C5Si3 (Pm); r2SCAN+SOC (remark: doubtful: it includes the strain energy of another functional's geometry); E_form: 0.1 eV atom⁻¹
Zr3TiBi2P2 (P3m1); r2SCAN-L; cell volume per atom: 21 Å³ per atom
ordered Mo0.25W0.75 (Immm), (010) biaxial strain, ε = +1%; HSEsol; cell volume per atom: 16 Å³ per atom
ordered Mg0.5Zn0.5SnO3 (Imm2); B3LYP; cell volume per atom: 17 Å³ per atom
BIn3NSb3 (R3m); PBEsol; cell volume per atom: 25 Å³ per atom
A15 AuNb3, (111) biaxial strain, ε = +3%; PBEsol; lowest optical phonon frequency at Γ (imaginary shown as negative): 76.78 1/cm
NbW2 (Fd-3m); HSE06; computed band-gap energy: 0.0 eV
Ge2LaNRu2 (Fmmm); LDA; DOS near EF (about ±0.4 eV): 0.540 states/eV per atom
trigonal silver dicyanamide (AgC2N3), +3% strain along the [1-100] axis, no transverse cell relaxation; r2SCAN; lowest optical phonon frequency at Γ (imaginary shown as negative): 10.95 1/cm; average electronic part of the relative permittivity: 3.524; direction-averaged n(0): 1.877
Ag2MgS4Sn (I-42m); PBEsol (remark: without LO-TO splitting); highest Γ-point phonon frequency: 335 1/cm
CuPN2 (I-42d), -3.6% uniaxial strain along [001], other dimensions held; r2SCAN; computed band-gap energy: 2.0 eV
ordered AgSn0.5Ge0.5Cl3 (R3); PBEsol (remark: without LO-TO splitting); highest Γ-point phonon frequency: 265 1/cm
Ba4Bi2CaO2 (P4/mmm); PBEsol; Debye temperature (elastic): 189.2 K
InSe (F-43m); r2SCAN+D3(BJ); cell volume per atom: 34 Å³ per atom
KBa2TlI6 (R3); r2SCAN; computed band-gap energy: 4.3 eV
TaNbSi2C4 (P3m1), -1.5% biaxial strain in the (10-10) plane; LDA; cell volume per atom: 12 Å³ per atom
Mg2RaS2Te (Immm); PBEsol; Debye temperature (elastic): 241.8 K
NiTi (P2_1/m), uniaxially strained by +1% along [100]; PBEsol; a-axis lattice constant: 2.911 Å; cell length b: 3.950 Å; c lattice constant: 4.843 Å; D_calc: 6.636 g cm⁻³; avg. NN distance rNN: 2.508 Å; min. Ni–1NN distance: 2.508 Å; vs experiment: NiTi (P21/m): a = 2.904, b = 4.121, c = 4.649 Å (powder, X-ray diffraction, on the paper's own axes); unstrained NiTi (martensite, P21/m): density = 6.45 g/cm³ (typical value for wire)
AgInMg2S4 (I-42m); PBEsol; static dielectric constant ε0: 8
Sb3PS2Se4 (Cm); rVV10; D_calc: 4.766 g cm⁻³; avg. NN distance rNN: 2.572 Å; a-axis lattice constant: 14.30 Å; cell length b: 3.934 Å; c lattice constant: 9.741 Å; cell angle beta (conventional cell): 99.12 °
O3W (Pbcn), uniaxially strained by -1% along [100]; r2SCAN (remark: without LO-TO splitting); highest Γ-point phonon frequency: 1077 1/cm
AgO4Re (I-4); MACE-MPA-0 (machine-learned potential); lowest optical phonon frequency at Γ (imaginary shown as negative): 56.35 1/cm
GaPdSn (F-43m); HSE06; DOS near EF (about ±0.2 eV): 0.290 states/eV per atom; average band velocity magnitude at EF: 12.10 10⁵ m/s; G_VRH: 24.47 GPa; Hill-averaged Young's modulus: 67.38 GPa; elastic stiffness constant C11: 118.4 GPa; elastic stiffness constant C12: 77.51 GPa
Nb3Ru6In2Ga (Immm); LDA; DOS near EF (about ±0.4 eV): 0.233 states/eV per atom